trigonal Zr3NbAl2C2 (zirconium niobium aluminum carbide) (P3m1, no. 156); BEEF-vdW; mean atomic volume 16.6 Å³ per atom
Mn2Hf2CSi2 (I4/mmm), spins ferromagnetic; r2SCAN+SOC; density of states within about 0.4 eV of the Fermi energy 0.500 states/eV per atom; largest local magnetic moment (spin contribution) 1.194 Bohr magnetons; largest single-atom μ_orb (magnitude) 0.018 Bohr magnetons
hexagonal MgPdO3 (magnesium palladium oxide) (P63/mmc, no. 194); AM05; calculated minimum direct energy gap 1.252 eV
Sr2MgAl3 (Cm); DFT-LDA; mean atomic volume 25.2 Å³ per atom [measured: Sr2MgAl3 (P63/mmc): volume = 29.69 Å³/atom (293 K, diffraction)]
orthorhombic Ge2MoSi4W2 (Fmm2, no. 42); DFT-LDA; calculated bandgap energy 0.00 eV
wurtzstannite Cu2GeS4Zn; r2SCAN meta-GGA; calculated minimum direct energy gap 0.920 eV [measured: smallest direct gap = 2.38 eV (300 K, electrolyte electroreflectance)]
hexagonal In3AuAl3Ge2 (indium gold aluminum germanide) (P-62m, no. 189); MACE-MPA-0 (machine-learned potential) (remark: without LO-TO splitting); highest Γ-point phonon frequency 207 cm^-1
tetragonal Sc5Ag4Zn intermetallic (P4/mmm, no. 123); DFT (PBEsol); mean atomic volume 19.1 Å³ per atom
hexagonal AlC2GeTi4 (P-6m2, no. 187); PBEsol+DMFT; long-time d-shell moment in the paramagnet (maximum over sites) 0.085 Bohr magnetons; largest unscreened (instantaneous) d-shell local moment 1.563 Bohr magnetons; mass enhancement factor 1.105
WCo2Ni (P4/mmm), +2.4% uniaxial strain along [001]; DFT-LDA; calculated bandgap energy 0.00 eV
trigonal Pd9SnPb2 intermetallic (P-3m1, no. 164); DFT-LDA; calculated bandgap energy 0.00 eV
C8H20Cl4Se2Sn (P21/c); r2SCAN+D3(BJ)-ATM; mean atomic volume 11.8 Å³ per atom [measured: volume = 11.92 Å³/atom (120 K, diffraction)]
monoclinic PtV2Se6 (platinum vanadium selenide) (C2/m, no. 12), moments aligned ferromagnetically; r2SCAN+D3(BJ); net spin moment 0.25 μ_B/atom
monoclinic C16H11BrO (P21/c, no. 14), at 1.5 GPa; HSE06+D3; calculated minimum direct energy gap 2.610 eV; directionally averaged hole effective mass (harmonic mean) 3.104 m₀
orthorhombic Li2InNiF8 (lithium indium nickel fluoride) (Cmmm, no. 65), at 6 GPa; DFT (PBEsol); net spin moment 0.08 μ_B/atom
rhombohedral Ge3Sb2Se3Te3 (R3m, no. 160); r2SCAN+rVV10; unit cell dimension a 4.072 Å; unit-cell edge length c 62.30 Å; ρ_calc 6.022 g/cm^3; average nearest-neighbor distance 2.802 Å
rhombohedral Sc4Pd3In intermetallic (R-3m, no. 166); DFT (PBEsol); elastic stiffness c33 176.9 GPa; elastic stiffness c44 31.98 GPa; Hill-averaged Poisson ratio 0.349; longitudinal wave velocity of the polycrystalline aggregate 4.798 km s⁻¹; polycrystalline shear wave velocity 2.309 km s⁻¹; θ_D from elastic constants 292.4 K
monoclinic Ga2Ge2O7 (C2/c, no. 15); DFT (PBEsol); mean atomic volume 12.1 Å³ per atom
tetragonal B2CSe (I-42d, no. 122); r2SCAN meta-GGA; m_e* 0.34 m₀
monoclinic As5B6Sb (Pm, no. 6); CAM-B3LYP; photon energy at which the absorption coefficient reaches 10 μm⁻¹ 6.527 eV; reflectance at 589 nm 19.57 %; refractive index n (λ = 589 nm) 2.587; imaginary part of the refractive index at 589 nm 0.000; refractive index n (λ = 193 nm) 3.613; imaginary part of the refractive index at 193 nm 0.097
orthorhombic GeSi5 (C222, no. 21), +1.5% biaxial strain parallel to (001); rSCAN; m_e* 0.27 m₀
rhombohedral IrYF6 (iridium yttrium fluoride) (R-3, no. 148); SevenNet-0 (machine-learned potential); formation energy -2.64 eV/atom
monoclinic C6HF5O (Cc, no. 9), -2% [100] uniaxial strain; r2SCAN+D3(BJ); distance from O to its farthest first-shell neighbor 0.975 Å; average transverse strain 0.842 %
W5Co (Cmmm); HSE12; calculated bandgap energy 0.00 eV
trigonal ordered Mg0.5Cd0.25Zn0.25O (P3m1, no. 156), +1.2% biaxial strain parallel to (0001); r2SCAN meta-GGA (remark: without LO-TO splitting); highest Γ-point phonon frequency 616 cm^-1
ZrPtSi (Pnma); r2SCAN+SOC; mean atomic volume 16.3 Å³ per atom [measured: volume = 16.17 Å³/atom (295 K, diffraction)]
triclinic C14H22CuN4 (P-1, no. 2), at 0.5 GPa; r2SCAN+D3(BJ) (remark: without LO-TO splitting); highest Γ-point phonon frequency 3531 cm^-1
Nb2MoWS6Se2 (P1), -3% biaxial strain in the (001) plane, other dimensions held; GFN1-xTB (tight binding); density of states within about 0.4 eV of the Fermi energy 0.549 states/eV per atom; strain energy E_s 13.73 meV per atom; mean in-plane stress (negative in compression) -5.352 GPa
tetragonal W4Mo3 intermetallic (I4/mmm, no. 139); r2SCAN meta-GGA; unit cell dimension a 3.165 Å; unit-cell edge length c 22.15 Å; ρ_calc 15.32 g/cm^3; average nearest-neighbor distance 2.739 Å
trigonal Eu2N2O2Si (P-3m1, no. 164); TM; density of states within about 0.2 eV of the Fermi energy 1.059 states/eV per atom; spin polarization near E_F 99.97 %; largest local magnetic moment (spin contribution) 5.917 Bohr magnetons
cubic TaPt3 intermetallic (Fm-3m, no. 225); EAM (force field) (remark: without LO-TO splitting); highest Γ-point phonon frequency 128 cm^-1
trigonal Au5Cu4Ge2Sb (P3m1, no. 156); PET-OMat-S (machine-learned potential); elastic stiffness c11 71.87 GPa; elastic stiffness c12 150.3 GPa; elastic stiffness c13 84.40 GPa; elastic stiffness c33 92.35 GPa; elastic stiffness c44 1.79 GPa